Computed values

## tetragonal ZrAl3, at 2.5 GPa
DFT (PBEsol) results
average DOS within approximately ±0.2 eV of the Fermi level: 0.269 states/eV per atom

## Ca2SnPBr3 (space group P4/mmm, #123)
MS2 results
remark: doubtful: the k-mesh, or the interpolation on it, may be too coarse
average DOS within approximately ±0.2 eV of the Fermi level: 0.103 states/eV per atom

## beta-Mo2N, +2% biaxial strain in the (001) plane, other dimensions held
DFT (PBEsol) results
average DOS within approximately ±0.2 eV of the Fermi level: 0.723 states/eV per atom
strain-induced change in total energy: 21.38 meV atom⁻¹
half-trace of the in-plane stress tensor (compression negative): 13.94 GPa

## LaFeO3 (space group Pm-3m, #221), at 6 GPa
DFT (PBEsol) results
average DOS within approximately ±0.2 eV of the Fermi level: 0.481 states/eV per atom
spin polarisation in the vicinity of the Fermi level: -65.81 %
maximum local spin moment: 2.308 μB
lab value: LaFeO3 (Pnma): ordered moment 4.4 μB (for Fe, at 110 K, by neutron diffraction, on a polycrystal)

## O3-type NaTiS2
DFT (PBE) results
remark: doubtful
average DOS within approximately ±0.2 eV of the Fermi level: 0.513 states/eV per atom
spin polarisation in the vicinity of the Fermi level: 33.93 %

## Y2TiAlO6 (space group Fm-3m)
DFT (PBEsol) results
average DOS within approximately ±0.2 eV of the Fermi level: 0.426 states/eV per atom
spin polarisation in the vicinity of the Fermi level: 47.59 %
maximum local spin moment: 0.386 μB

## D022 VPd3 (space group I4/mmm, #139), +1.2% biaxial strain in the (001) plane
DFT (PBE) results
average DOS within approximately ±0.2 eV of the Fermi level: 0.816 states/eV per atom
⟨vF⟩: 2.910 10⁵ m/s
spin polarisation in the vicinity of the Fermi level: 29.83 %
maximum local spin moment: 0.484 μB

## Sn3SiC2 (space group P3m1, #156), on the lattice of Ge3SiC2
r2SCAN+rVV10 results
remark: doubtful
average DOS within approximately ±0.2 eV of the Fermi level: 0.256 states/eV per atom

## SnSi3C2Ge2 (space group P3m1, #156)
SCAN results
average DOS within approximately ±0.2 eV of the Fermi level: 0.174 states/eV per atom

## Heusler MnCo2Ga (space group Fm-3m)
DFT (PBE) results
average DOS within approximately ±0.2 eV of the Fermi level: 0.589 states/eV per atom
⟨vF⟩: 1.936 10⁵ m/s
spin polarisation in the vicinity of the Fermi level: 68.08 %
maximum local spin moment: 2.662 μB
lab value: ordered moment 3 μB (L21, for Mn)

## TiPtSi4 (space group F222, #22), at 20 GPa
rev-vdW-DF2 results
average DOS within approximately ±0.2 eV of the Fermi level: 0.529 states/eV per atom

## SnS2 (space group P6_3/mmc, #194)
DFT-LDA results
remark: doubtful
average DOS within approximately ±0.2 eV of the Fermi level: 0.292 states/eV per atom

## PdNi3Ge2Si2 (space group Pm), +1.5% biaxial strain in the (010) plane
r2SCAN meta-GGA results
average DOS within approximately ±0.2 eV of the Fermi level: 0.292 states/eV per atom
strain-induced change in total energy: 3.091 meV atom⁻¹
half-trace of the in-plane stress tensor (compression negative): 1.906 GPa

## Sb2RuAlO6 (space group C2/m, #12), at 6 GPa
DFT (PBEsol) results
average DOS within approximately ±0.2 eV of the Fermi level: 0.346 states/eV per atom
spin polarisation in the vicinity of the Fermi level: -15.89 %

## Hf2SiC (space group P4/mmm, #123)
DFT-LDA results
average DOS within approximately ±0.2 eV of the Fermi level: 0.169 states/eV per atom
⟨vF⟩: 4.475 10⁵ m/s

## alpha-CTa2 (space group P-3m1, #164)
DFT (PBEsol) results
average DOS within approximately ±0.2 eV of the Fermi level: 0.232 states/eV per atom
⟨vF⟩: 4.467 10⁵ m/s
G_VRH: 148.3 GPa
VRH-averaged elastic modulus E: 376.8 GPa
C11: 495.2 GPa
C12: 170.4 GPa